1. SnGe5Se2Te4 (#8), uniaxial [001] strain of -1%: PET-OMat-S (machine-learned potential) volume per atom 27.5 Å3/atom
2. TaSi5C5Sn (#143), uniaxial [11-20] strain of -3%: PET-OMat-S (machine-learned potential) volume per atom 12.2 Å3/atom
3. rocksalt MoC, under 3 GPa pressure: RPBE volume per atom 10.4 Å3/atom
4. CuIn5Te8 (#5): DFT-PBEsol volume per atom 33.3 Å3/atom
5. cubic Cs2AgInBr6: DFT (LDA) volume per atom 30.9 Å3/atom
6. W3H8 (Cmmm): PET-OMAD-S (machine-learned potential) volume per atom 8.1 Å3/atom
7. MnZnSSe (#8): DFT-PBE volume per atom 22.4 Å3/atom
8. NaLiMn4S8 (#216): PET-OMat-S (machine-learned potential) volume per atom 18.6 Å3/atom
9. PtNiTe2 (R3m), -1.6% biaxial strain in the (0001) plane: PET-OMAD-S (machine-learned potential) volume per atom 20.7 Å3/atom
10. beta-K2CO3, uniaxial [010] strain of +1.5%: SevenNet-0 (machine-learned potential) volume per atom 16.5 Å3/atom [measured: unstrained K2CO3 (P21/c): volume 15.66 Å³/atom (diffraction)]
11. SOD-MgO: DFT-PBE volume per atom 14.8 Å3/atom [measured: MgO (Fm-3m): volume 9.28 Å³/atom (77 K, diffraction)]
12. InB3N4 (#156): revPBE+D3(BJ) volume per atom 7.8 Å3/atom
13. RuCoAl2 (I4/mmm): MACE-MPA-0 (machine-learned potential) volume per atom 12.7 Å3/atom
14. NiSi2 (#225): DFT-r2SCAN volume per atom 13.0 Å3/atom [measured: volume 13.17 Å³/atom (diffraction)]
15. ordered InAs0.75P0.25 (#215): CHGNet 0.3.0 (machine-learned potential) volume per atom 28.8 Å3/atom
16. Ti3PtGe4 (#6): DFT-PBEsol volume per atom 15.9 Å3/atom
17. BiFe2AlO6 (R3), -2.4% biaxial strain in the (0001) plane: DFT-PBE volume per atom 11.0 Å3/atom
18. Fe2SbTe (#187), uniaxial [0001] strain of -0.8%: PET-OMat-S (machine-learned potential) volume per atom 18.0 Å3/atom
19. ordered In0.75Al0.25As (#1), Cm site ordering, fraction of unlike pairs = 42%: DFT-r2SCAN volume per atom 26.9 Å3/atom
20. Zr2TiPtSi4 (#6), ε_biax = -3% in the (001) plane: DFT-r2SCAN volume per atom 16.4 Å3/atom
21. Hf3NbO8 (#221), under 3 GPa pressure: MACE-MPA-0 (machine-learned potential) volume per atom 10.7 Å3/atom
22. Ni2CuSn (#38): DFT-PBEsol volume per atom 12.8 Å3/atom [measured: Ni2CuSn (Fm-3m): volume 13.05 Å³/atom (diffraction)]
23. Ce2NiSi3 (P-6m2), +1.5% uniaxial strain along [11-20]: SevenNet-l3i5 (machine-learned potential) volume per atom 19.3 Å3/atom
24. cubic Laves phase ZrZn2: DFT-PBE volume per atom 16.9 Å3/atom [measured: volume 16.86 Å³/atom (diffraction)]